First-principles data

When RuTi<sub>4</sub>Ge (I422, #97) is calculated with r2SCAN, the mean atomic volume is 16 A^3/atom.
We ran r²SCAN+rVV10 on Bi<sub>3</sub>AlInCu<sub>3</sub> (P1, #1) and found that its mean atomic volume is 22 A^3/atom.
When Au<sub>3</sub>Mn<sub>2</sub>Sb<sub>3</sub> (P-1, #2) is calculated with r²SCAN+rVV10, the mean atomic volume is 22 A^3/atom.
When WCrN<sub>2</sub> (Amm2, #38) is calculated with r2SCAN, the mean atomic volume is 10 A^3/atom.
When Zn<sub>2</sub>Ag<sub>2</sub>O<sub>5</sub> (C2, #5) is calculated with r2SCAN, the mean atomic volume is 14 A^3/atom.
We ran r2SCAN on W<sub>2</sub>ZnO<sub>5</sub> (R3m, #160) and found that its mean atomic volume is 11 A^3/atom.
We ran r²SCAN+rVV10 on WZr<sub>2</sub>Se<sub>7</sub> (P-3m1, #164) and found that its mean atomic volume is 25 A^3/atom.
When MoSn<sub>2</sub>Te<sub>5</sub> (P312, #149) is calculated with r²SCAN+rVV10, the mean atomic volume is 30 A^3/atom.
We ran HSE06 on TcW<sub>5</sub>SrCs<sub>9</sub>O<sub>24</sub> (P1, #1) and found that its mean atomic volume is 25 A^3/atom.
When BaGeO<sub>2</sub> (P-1, #2) is calculated with HSE06, the mean atomic volume is 19 A^3/atom.
We ran r²SCAN+U on ScCu<sub>2</sub>NaF<sub>8</sub> (C2/m, #12) and found that its mean atomic volume is 13 A^3/atom.
As measured, SrB4O7 (Pmn21) has a volume of 8.37 Å³/atom (diffraction). We ran HSE06 on SrB4O7 (Pmn21) and found that its mean atomic volume is 8 A^3/atom.
We ran r2SCAN on Al<sub>2</sub>FeGe (Pmma, #51) and found that its mean atomic volume is 15 A^3/atom.
We ran r²SCAN+rVV10 on Al<sub>2</sub>CoSe<sub>4</sub> (P2<sub>1</sub>/m, #11) and found that its mean atomic volume is 23 A^3/atom.
When TaAl<sub>2</sub>CaS<sub>6</sub> (P2<sub>1</sub>, #4) is calculated with r2SCAN, the mean atomic volume is 22 A^3/atom.
We ran r2SCAN on ZnAg<sub>2</sub>Tc (P2/m, #10) and found that its mean atomic volume is 16 A^3/atom.